Computed values

HgBO₂ in C2/c; r2SCAN meta-GGA; formation energy: -1.7 eV per atom
RbCuO₂ in Cmcm; DFT (PBE); density: 3.67 g/cm³; energy above competing phases: -133 meV/atom; cohesive energy: 3.64 eV/atom
CsLuCd2Te4 in P3m1; HSE06 hybrid DFT; calculated band gap: 2.1 eV
FeBeB in Pnma; r2SCAN meta-GGA; net magnetic moment: 0.0 μB per atom
CoPO₃F in Cmc2₁; r²SCAN+U+rVV10; formation energy: -2.2 eV per atom
Sr₂Cu₃O₄Cl₂ in I4/mmm; a test of r²SCAN+rVV10's magnetic order (no splitting calculated); mean altermagnetic splitting in HSE06: 0.000 eV
CaZnF4 in I41/a; r²SCAN+rVV10; density: 4.03 g/cm³; energy above competing phases: 14 meV/atom; cohesive energy: 4.68 eV/atom
antimony(III) oxyfluoride in Pca2₁; r2SCAN meta-GGA; net magnetic moment: 0.0 μB per atom
Sm₅ZnBi₃ in P6₃/mcm; the Hubbard-I limit (on PBEsol, with multiplets scaled to measurement); height of the empty 4f level above the Fermi level: 0.55 eV; valence of the lanthanide in the Hubbard-I limit: 3
ThRu2B2 in Fddd; DFT (PBEsol); formation energy: -0.6 eV per atom
MnCoRhGe in F4̄3m, transition: Curie; PBE force theorem; Curie-Weiss temperature by the force theorem: 906 K; magnon bandwidth by the force theorem: 452 meV; spin-wave stiffness by the force theorem: 628 meV Å²
GdAlI in P3̄m1; r²SCAN+rVV10; formation energy: -1.0 eV per atom
Mg₂In₅Ga in P4/mmm; DFT (PBE); bulk modulus: 39 GPa
Hf₄Os₅Sn in R3̄m, spin polarisation off; r2SCAN meta-GGA; density: 17.42 g/cm³; cohesive energy: 7.50 eV/atom; states at Fermi level: 0.10 per eV per atom
cubic tungsten trioxide; r2SCAN meta-GGA; volume: 14 Å³ per atom [measured: WO3 (P21/c): volume = 13.22 Å³/atom (diffraction)]
iron aluminate in I4₁/amd; r2SCAN meta-GGA; largest atomic moment: 3.25 μB; magnetisation: 0.00 T; lead of parallel spins over the best other order: -24 meV per magnetic atom